With vdW-DF3-opt2, we obtain for nickel orthotellurate in R3, rhombohedral a magnetic moment of 0.20 μB per atom.

Calculations on Pb2MnO4 in P-421c with PBE0 yield a calculated band gap of 3.14 eV.

With PBE+D3, we obtain for manganese(II,III) oxide in I4$_{1}$/amd, tetragonal (remark: D3 may have made this false) an elastic constant C33 of 143 GPa, an elastic constant C44 of 41.5 GPa and an elastic constant C66 of 24.1 GPa.

With r2SCAN+rVV10, we obtain for ceria (CeO2) in Fm-3m a volume of 13.3 Å³ per atom. When it is measured, the volume is 13.18 Å³/atom (298 K, diffraction).

With HSEsol, we obtain for beta-FeSe in P4/nmm a calculated band gap of 1.61 eV.

Calculations on LiCAF (LiCAF) with DFT (r2SCAN) yield a cohesive energy of 5.25 eV per atom.

Calculations on Ni3Sn-type lanthanum trialuminide with SCAN yield a volume of 22.2 Å³ per atom.

Calculations on perovskite samarium scandate with r2SCAN0 yield an electronic permittivity of 3.99.

With PBE+D3, Reuss's bound, as under hydrostatic pressure, we obtain for tetragonal CsPb$_{2}$Br$_{5}$ a bulk modulus of 14 GPa. In experiments on it, the bulk modulus is 11.5 GPa (tetragonal layered, high-pressure diffraction).

Calculations on andradite (Ca$_{3}$Fe$_{2}$Si$_{3}$O$_{12}$) with HSE06+D3 yield a volume of 10.7 Å³ per atom. Measurements on it find a volume of 10.95 Å³/atom (200 K, diffraction).

Calculations on orthorhombic aluminum tungstate with DFT (PBE) yield a volume of 16.1 Å³ per atom.

With PBE0, we obtain for CdCl2-type ferrous chloride (remark: in its own antiferromagnetic order) a magnetic moment of 0.00 μB per atom. When it is measured, the saturation moment per atom is 1.467 μB (single crystal, in a saturating field, 4.2 K, saturation magnetisation above the metamagnetic transition).